According to HISS, a F-on-B substitution (FB) in CuAl2-type dichromium boride (on 1 of 8 sublattice sites) has a near-Fermi-level density of states (DOS, window half-width ≈ 0.4 eV) of 0.411 states/eV per atom.

According to MS-B86bl, MgPtGa₃ in I4mm (remark: doubtful: it includes the strain energy of another functional's geometry) has an enthalpy of formation of -0.44 eV/atom.

At the HSE06 level, Li₂HfTeO₆ in R3 shows an a of 5.150 Å and a unit-cell parameter c of 13.81 Å. Experiment gives it a = 5.162, c = 13.782 Å (295 K, powder XRD).

At the LDA level, an Au-on-Pd substitution (AuPd) (13-fold site) in Zr₃Pd₂Zn in P4mm (on 1 of 8 sublattice sites) shows a near-Fermi-level density of states (DOS, window half-width ≈ 0.4 eV) of 0.780 states/eV per atom.

At the PET-MAD-S 1.6 (machine-learned potential) level, Ta₄Mo₅ in I4/mmm shows a B0 of 171 GPa.

According to PET-OMat-S (machine-learned potential), ordered Cd₀.₂Hg₀.₈Se₀.₈Te₀.₂ in I4̄m2 has a volume per atom of 31.8 A^3/atom.

According to r2SCAN, a neutral vacant Al site (VAl) (site 3 of 6) in ordered AlAs₀.₅Sb₀.₅ in Pm (24-atom host supercell, chemical potentials taken from the elemental phases) (remark: doubtful) has an energy of formation of 2.81 eV.

According to PBEsol+DMFT, Fe3PtNi4 in I4/mmm has a max. long-lived d moment (PM state) of 2.529 Bohr magnetons and a largest instantaneous d-electron local moment of 2.757 Bohr magnetons.